DFT results

According to r2SCAN, monoclinic Cs<sub>4</sub>CrSe<sub>2</sub>S<sub>2</sub> [C2] has a volume per atom of 39.0 Å^3/atom.

According to PET-MAD-S 1.6+D3(BJ) (machine-learned potential), orthorhombic Ba<sub>2</sub>Lu<sub>2</sub>CuAgS<sub>6</sub> [Amm2] has a volume per atom of 22.5 Å^3/atom.

According to EAM (force field), orthorhombic Ta<sub>2</sub>Al<sub>3</sub> [Fdd2] has a volume per atom of 17.1 Å^3/atom.

At the r2SCAN level, cubic Pt<sub>3</sub>RhAl<sub>4</sub> [Im-3m] shows a volume per atom of 14.1 Å^3/atom.

At the PBEsol level, monoclinic La<sub>2</sub>PtSi [P2<sub>1</sub>/m] shows a volume per atom of 24.8 Å^3/atom.

According to SevenNet-0 (machine-learned potential), triclinic Ag<sub>4</sub>Ga<sub>4</sub>Se<sub>7</sub>S [P1] has a volume per atom of 25.4 Å^3/atom.

At the PET-OMat-S (machine-learned potential) level, YRhZn3Cd [R3m] shows a volume per atom of 17.3 Å^3/atom.

According to HSE06, monoclinic CsRbCd<sub>2</sub>P<sub>2</sub> [C2/m] has a volume per atom of 31.7 Å^3/atom.

According to rev-vdW-DF2, Sb2Se3 [P-3m1] has a volume per atom of 27.8 Å^3/atom. In experiments on Sb2Se3 (Pnma), the volume is 27.09 Å³/atom (diffraction).

According to MACE-MPA-0 (machine-learned potential), SrNi2Si2 [I4/mmm] has a volume per atom of 16.9 Å^3/atom.

According to MACE-MPA-0 (machine-learned potential), Mn5PtC2 [Immm] has a volume per atom of 10.2 Å^3/atom.

According to SCAN+rVV10, monoclinic PbRuO<sub>3</sub> [P2<sub>1</sub>/m] has a volume per atom of 13.0 Å^3/atom.